Simulation summary

Hf<sub>3</sub>Nb<sub>2</sub>Ge<sub>3</sub> in P6<sub>3</sub>/mcm | DFT-r2SCAN | volume per atom 18.1 Å³ per atom
Mn<sub>3</sub>Pd<sub>5</sub>Sn<sub>2</sub> in R-3m | DFT-r2SCAN | volume per atom 16.1 Å³ per atom
anatase (titanium(IV) oxide) | DFT-r2SCAN | volume per atom 11.4 Å³ per atom; vs expt.: volume 11.36 Å³/atom (diffraction)
CdC<sub>2</sub>O<sub>2</sub>N<sub>2</sub>H<sub>6</sub>I<sub>2</sub> in P-1 | r2SCAN+rVV10 | volume per atom 15.0 Å³ per atom
Ba<sub>4</sub>SrO<sub>5</sub> in I4/m | DFT-r2SCAN | volume per atom 20.5 Å³ per atom
La2MgPdO6 in P21/c | r2SCAN+rVV10 | volume per atom 12.2 Å³ per atom
ErUTe<sub>4</sub> in Imm2 | r2SCAN+rVV10 | volume per atom 30.2 Å³ per atom
AgTe in Pnma | r2SCAN+rVV10 | volume per atom 25.9 Å³ per atom; vs expt.: volume 25.74 Å³/atom (diffraction)
PdRh<sub>2</sub>Te<sub>6</sub> in C2/m | DFT-r2SCAN | volume per atom 24.9 Å³ per atom
CaInCrSe<sub>4</sub> in Imma | DFT-r2SCAN | volume per atom 26.3 Å³ per atom
LaWO<sub>4</sub> in P2/c | r2SCAN+U | volume per atom 13.7 Å³ per atom
AgC<sub>3</sub>ON<sub>3</sub> in Pbca | DFT-r2SCAN | volume per atom 14.7 Å³ per atom; vs expt.: volume 14.85 Å³/atom (296 K, diffraction)